Compound & Symmetry & Case & measured & Method & Theoretical band gap [eV] \\
\hline
BaSn2Te3 & P-3m1 & +1.2% uniaxial strain along [0001] & - & PBE0 & 1.38 \\
tetragonal Na$_{2}$AlH$_{5}$ & P4/mmm & - & - & DD-r2SCANH & 4.53 \\
rhombohedral Ni$_{2}$CuSn$_{4}$ & R$\bar{3}$m & cell parameters taken from Ni$_{2}$AuSn$_{4}$ & - & optPBE-vdW & 0.00 \\
tetragonal BaWO$_{4}$ & - & under uniaxial strain of -1.2% in the [001] direction & - & evGW0@r2SCAN & 7.53 \\
URhIn & P-62m & +1.5% biaxial strain in the (0001) plane & - & HSE12 & 0.00 \\
HgZn3STe3 & R3m & - & - & GGA-PBEsol & 0.00 \\
cubic LaPo & Fm$\bar{3}$m & - & - & AM05+SOC & 0.00 \\
face-centered cubic Ar & - & at a pressure of 4 GPa & Ar (fcc, Fm-3m) at ambient pressure: band gap = 14.2 eV & B1WC & 10.65 \\
palmierite-type Ba$_{3}$Nb$_{2}$O$_{8}$ & R$\bar{3}$m & biaxial ε$_{∥}$ = -0.5%, (0001) plane & - & GGA-PBEsol & 4.57 \\
orthorhombic IrCo$_{6}$Ti$_{5}$ & Cmmm & - & - & HSE & 0.00 \\
orthorhombic ordered Li$_{4}$Sn$_{0.5}$Ge$_{0.5}$O$_{4}$ & Amm2 & +4.5% shear, axes [010] and [001] & - & GGA-PBEsol & 3.20 \\
cubic ordered Cs$_{0.75}$Rb$_{0.25}$Cl & Im$\bar{3}$m & - & - & SCAN & 5.73 \\
orthorhombic Ga$_{2}$O$_{3}$ & Pnma & - & Ga2O3 (monoclinic, C2/m): band gap = 4.9 eV & r²SCAN & 2.06 \\
Pb2TiO4 & I4/mmm & on the lattice of Ca2TiO4 & - & TASK & 1.57 \\
triclinic C$_{7}$H$_{7}$N$_{5}$O$_{2}$S & P$\bar{1}$ & - & - & rVV10 & 3.44 \\
Ta2RhPt & Cmmm & - & - & HSE & 0.00 \\
triclinic C$_{10}$H$_{14}$MgN$_{4}$O$_{8}$ & P$\bar{1}$ & - & - & OFR2 & 3.21 \\
wolframite-type GaTaO$_{4}$ & - & biaxial ε$_{∥}$ = +1%, (010) plane & unstrained GaTaO4 (P2/c): band gap = 4.61 eV (powder, diffuse reflectance) & GGA-PBEsol & 3.43 \\
dolomite CaMgC2O6 & R-3 & +1.6% uniaxial strain along [11-20], other dimensions held & - & r²SCAN & 5.85 \\
YMnFeGe2 & I-4m2 & - & - & HISS & 0.00 \\
tetragonal Y$_{2}$CuZn$_{4}$Ga$_{3}$ & P$\bar{4}$m2 & - & - & HSE & 0.00 \\
Sn2H2Cl4 & P21/c & - & - & DD-RSH-CAM & 5.82 \\
Sc4PdAg3 & P4/mmm & - & - & HSE & 0.00 \\
orthorhombic TaIr$_{2}$Co & Amm2 & - & - & HSE & 0.00 \\